Calculations on the (11-20) surface of BaAgSi (P63/mmc) (6.6 Å film) with HISS (remark: doubtful: it includes the strain energy of another functional's geometry) yield a surface energy σ of 0.74 J m-2.
With r2SCAN+SOC, we obtain for TiZr$_2$Si$_2$ (P4/mbm, no. 127) an electronic DOS in a window of about ±0.4 eV centered on the Fermi energy of 0.812 states/eV per atom.
Calculations on antiperovskite AlTi$_3$C with r²SCAN yield a unit-cell parameter a of 4.167 angstrom, a mass density of 4.191 g/cm3, a mean nearest-neighbour distance of 2.256 angstrom and an average distance d$_{avg}$ from Al to the 12 nearest atoms of 2.946 angstrom. Experimentally, it has a = 4.156 Å (powder).
Calculations on a neutral In-on-Ga antisite defect in ordered In$_{0.75}$Ga$_{0.25}$Te$_{0.25}$S$_{0.75}$ (Pm, no. 6) (32-atom cell, chemical potentials of the pure elements) with HSE (remark: doubtful: it includes the strain energy of another functional's geometry) yield an E$_f$ of -0.07 eV.
With r2SCAN+D3(BJ)-ATM, we obtain for NbTa$_2$AsP$_2$ (Amm2, no. 38) an electronic DOS in a window of about ±0.2 eV centered on the Fermi energy of 0.159 states/eV per atom.
With PET-MAD-S 1.6 (machine-learned potential), we obtain for the (100) eta-Sn$_4$Au surface (Ccce, no. 68) (9.8 Å thick layer) a surface energy σ of 0.50 J m-2.
Calculations on a neutral Bi monovacancy in Bi$_3$Ca$_5$O$_{12}$ (P$\bar{6}$2m, no. 189) (40-atom simulation cell) with GGA-PBEsol (remark: doubtful: the cell isn't fully relaxed) yield an electronic DOS in a window of about ±0.4 eV centered on the Fermi energy of 0.305 states/eV per atom.
With GGA-PBEsol, we obtain for half-Heusler SnPtMg an electronic DOS in a window of about ±0.4 eV centered on the Fermi energy of 0.424 states/eV per atom.
With HSE, we obtain for the (11$\bar{2}$0) Y$_2$SrS$_3$ surface (P$\bar{3}$m1, no. 164) (5.9 Å thick layer) (remark: doubtful: it includes the strain energy of another functional's geometry) a surface energy σ of 1.01 J m-2.
Calculations on a Ga dopant on a Ge site (site 3 of 3) in Cu$_3$K$_2$Ge$_5$O$_{14}$ (P$\bar{1}$, no. 2) (substituted fraction x = 1/5) with GGA-PBEsol yield a substitution energy E$_{sub}$ of 0.16 eV.
With DFT-LDA, we obtain for CsAsH$_2$ (Cm, no. 8) a hole effective mass (harmonic mean over directions) of 1.846 m_e.
With r²SCAN, we obtain for La5GaSe4 (I4/m) an electronic DOS in a window of about ±0.2 eV centered on the Fermi energy of 0.432 states/eV per atom.
With HISS+SOC, we obtain for a two-dimensional structure of InSn$_2$SbTe$_5$ (P2$_1$, no. 4) (2-layer-thick film) a CBM depth below vacuum of 3.68 eV.
Calculations on a Pt dopant on a Hg site in cinnabar-type HgSe (P3$_2$21, no. 154) (substituted fraction x = 1/12) with vdW-DF-C09 (remark: doubtful: it includes the strain energy of another functional's geometry) yield a substitution energy E$_{sub}$ of 0.96 eV.
With PET-OMat-S (machine-learned potential), we obtain for Cd10S2Te3Se5 (Pm) a VRH shear modulus G of 14.81 GPa, a VRH Young's modulus of 39.76 GPa, a frequency of the highest optical mode at Γ in the computed cell of 253.5 1/cm, a ΔH$_{mix}$ relative to Cd$_5$STe$_4$ (Cm) and Cd$_5$SSe$_4$ (Cm) of 7.413 meV/atom, a Voigt-Reuss-Hill Poisson ratio ν$_{VRH}$ of 0.342 and a longitudinal sound speed in the polycrystalline material of 3.420 km/s.
With PBEsol+SOC, we obtain for Al$_2$AgTi (I$\bar{4}$m2, no. 119) an electronic DOS in a window of about ±0.2 eV centered on the Fermi energy of 0.770 states/eV per atom, a ⟨v$_F$⟩ of 3.746 10⁵ m/s, a VRH shear modulus G of 53.84 GPa, a VRH Young's modulus of 139.6 GPa, a single-crystal elastic constant C11 of 170.4 GPa and a single-crystal elastic constant C12 of 95.83 GPa.